First-principles data

Crystal, Symmetry, System, Functional, Remark, Result, observed
CdGaSbTe, R3m, +0.75% biaxial strain in the (0001) plane, PBEsol, -, frequency of the lowest Γ-point optical mode (negative values denote imaginary frequencies) 33.88 cm-1, -
Ca2FeO3, No. 71, -, r²SCAN+SOC, -, total magnetic moment per atom 0.51 Bohr magnetons per atom, -
InGaI6, C2, -, mTASK, -, directionally averaged hole effective mass (harmonic mean) 1.204 mₑ, -
ordered ZrS0.5Se1.5, No. 164, -, rVV10, -, frequency of the lowest Γ-point optical mode (negative values denote imaginary frequencies) 61.27 cm-1, -
Sc3Se2S, No. 71, -, HSE12s, -, mean atomic volume 19.3 Å3/atom, -
CdAg, I41/amd, on the lattice of AuAg, HSE06, -, computed bandgap energy 0.00 eV, "unstrained CdAg (Pm-3m): band gap = 0 eV (metallic, no gap)"
ordered LuI0.5Cl0.5Br2, No. 1, at the lattice parameters of In2IClBr4, PET-OMat-S+D3(BJ) (machine-learned potential), without LO-TO splitting, highest optical phonon frequency at Γ 241 cm-1, -
LaYCu2Ge2, P-3m1, -, PBEsol, without LO-TO splitting, highest optical phonon frequency at Γ 229 cm-1, -
NaAgSe, F-43m, -, PET-OMat-S (machine-learned potential), -, frequency of the lowest Γ-point optical mode (negative values denote imaginary frequencies) 74.59 cm-1, -
ordered Ga0.8Al0.2As0.4P0.6, No. 44, -, PBEsol, -, compression modulus 79 GPa, -
CaLa2Ga3, No. 123, -, HSE06, -, average DOS within approximately ±0.2 eV of the Fermi level 0.575 states/eV per atom, -
SrCa2Ag, No. 99, -, r²SCAN, -, average DOS within approximately ±0.2 eV of the Fermi level 0.939 states/eV per atom; mean Fermi velocity ⟨vF⟩ 3.717 10⁵ m/s; ħω_p (directional average) 3.704 eV; ωp (basal plane) 3.577 eV; intraband plasma frequency ωp (E ∥ c) 3.946 eV; orientation-averaged ρλ product 18.43 10⁻¹⁶ Ω m², -
SrMnCuP2, No. 119, -, PBEsol, not the ground state; without LO-TO splitting, highest optical phonon frequency at Γ 326 cm-1, -
In2Te, C2/m, -, r²SCAN, doubtful, mean atomic volume 30.8 Å3/atom, -
Na3AgBr3I, No. 8, -, r²SCAN, -, mean atomic volume 35.6 Å3/atom, -
LaTiBiO6, P312, -, SCAN, -, mean atomic volume 14.3 Å3/atom, -
ZrPtGe2, No. 129, -, vdW-DF3-opt1, -, mean atomic volume 17.1 Å3/atom, -
W2HfSi2C5, No. 156, -, SCAN+rVV10, -, average DOS within approximately ±0.2 eV of the Fermi level 0.492 states/eV per atom, -
KO, No. 136, -, BLYP, -, mean atomic volume 23.4 Å3/atom, KO (Cmce): volume = 19.10 Å³/atom (diffraction)
La2InSi, No. 225, -, rMS-RPBEl, -, mean atomic volume 28.1 Å3/atom, -
Sc4Al3GaO12, P-1, -, PBEsol, -, mean atomic volume 9.4 Å3/atom, -
Mg3CdHg2Se2Te4, No. 1, -, r²SCAN, -, electron effective mass m* 0.13 mₑ, -
NiPSe3, C2/m, "+3.6% biaxial strain in the (001) plane, other dimensions held", rVV10, not the ground state, total magnetic moment per atom 0.36 Bohr magnetons per atom, -
CaAlLaGa, No. 216, -, r²SCAN, -, average DOS within approximately ±0.2 eV of the Fermi level 0.657 states/eV per atom; mean Fermi velocity ⟨vF⟩ 5.043 10⁵ m/s; ħω_p (directional average) 4.497 eV; orientation-averaged ρλ product 15.38 10⁻¹⁶ Ω m², -